First-principles data

Within LDA, the (111) face of awaruite (Ni3Fe) (6.1 Å slab) is found to have a vacuum work function of 5.07 eV.
V_H× in Li4RhH4 in No. 87 (36-site supercell) was studied in GGA-PBEsol, where its density of states within about 0.4 eV of the Fermi energy equals 0.141 states/eV per atom.
Pb6S5Se in No. 12 was studied in PET-OMat-S (machine-learned potential), where its formation energy from the elements equals -0.55 eV atom⁻¹.
Sc2InAlN4 in No. 166 was studied in GGA-PBEsol, where its a equals 3.142 Å, its unit cell dimension c equals 30.33 Å, its ρ equals 5.529 g cm⁻³, its average nearest-neighbour interatomic distance equals 2.188 Å and its shortest interatomic distance equals 2.134 Å.
In4GaAs5 in R3m was studied in GGA-PBEsol (remark: without LO-TO splitting), where its highest optical phonon frequency at Γ equals 249 1/cm. In the lab, In0.8Ga0.2As (alloy, F-43m) shows a highest zone-centre phonon of 250 cm⁻¹ (far-infrared reflectivity).
Within GGA-PBE, V_Si× (site 1 of 6) in Sn2Si6C7Ge in No. 156 (48-site supercell) is found to have a density of states within about 0.4 eV of the Fermi energy of 0.186 states/eV per atom.
CdZnSn2O6 in No. 146 was studied in GGA-PBEsol, where its cell volume per atom equals 12.2 Å³ per atom.
Within LDA, the (100) face of GeSiO4 in No. 65 (6.1 Å slab) is found to have an ionisation energy of 8.61 eV.
V_P× in AlBNP in No. 187 (48-site supercell) was studied in LDA (remark: doubtful: the smearing may have much effect on the result), where its M_tot per cell equals 0.006 μ_B and its maximum local spin moment equals 0.000 μ_B.
Within r²SCAN+rVV10, O substituting for N (site 2 of 4) in TaMoN2 in P3m1 (1 in 16) is found to have a density of states within about 0.4 eV of the Fermi energy of 0.314 states/eV per atom.
Within optB86b-vdW, Ta substituting for Ti (site 1 of 2) in Ti4Co4SbAs3 in P-43m (1 in 8) (remark: doubtful: it includes the strain energy of another functional's geometry) is found to have a substitution energy of 1.62 eV.
Li2CuVS4 in No. 111 was studied in PET-OMAD-S (machine-learned potential), where its cell volume per atom equals 23.0 Å³ per atom.
Ag6InSn in P4/mmm was studied in GGA-PBEsol, where its a equals 4.160 Å and its unit cell dimension c equals 8.300 Å.
Within PBE+D3(BJ), a sheet of Hf2N2ClBr in R3m (3 layers) is found to have an energy of cleavage of 0.31 J/m2.
Within GGA-PBEsol, V_In× in CuPt-ordered InGaAs2 (28-site supercell) is found to have a mean outward displacement of first-shell atoms from the defect site of -0.425 Å and a greatest distance moved by any host atom of 0.508 Å.
The (110) surface of Hg2SSe in Pmc21 (3.7 Å film) was studied in GGA-PBEsol, where its average nearest-neighbour interatomic distance equals 2.496 Å, its vertical distance between the film's topmost and bottommost nuclei equals 1.997 Å and its shortest interatomic distance equals 2.455 Å.